Crystal  Symmetry  Method  Remark  Result  expt.
orthorhombic perovskite samarium orthoferrite  -  PBE+D3  -  volume 12 Å³/atom  volume 11.63 Å³/atom (diffraction)
As3Sn4  No. 166  HSE06+D3  -  volume 24 Å³/atom  volume 24.76 Å³/atom (diffraction)
cubic perovskite cesium calcium chloride  -  RPBE  -  lattice constant a 5.602 Å  a = 5.396 Å (perovskite)
zinc selenite  No. 61  rev-vdW-DF2  -  volume 14 Å³/atom  volume 13.40 Å³/atom (diffraction)
α-GeSe  Pnma  revPBE+D3  D3 may have made this false; of the electrons alone, at long wavelengths  refractive index 4.03; birefringence 0.266  refractive index 4.25 (at 589 nm)
B1 rubidium chloride  -  BEEF-vdW  -  bulk modulus 14 GPa  bulk modulus 15.6 GPa (ultrasonic)
CsCl-type nickel monoaluminide  -  r2SCAN+D4  -  elastic constant C33 240 GPa; elastic constant C44 140 GPa; elastic constant C66 140 GPa  C44 116.8 GPa (single crystal)
strontium copper oxychloride  No. 139  HSE06+D3  -  calculated band gap 2.8 eV  optical gap 2.0 eV (roughly, at the peak of the charge-transfer exciton, at an unstated temperature, from the optical absorption spectrum)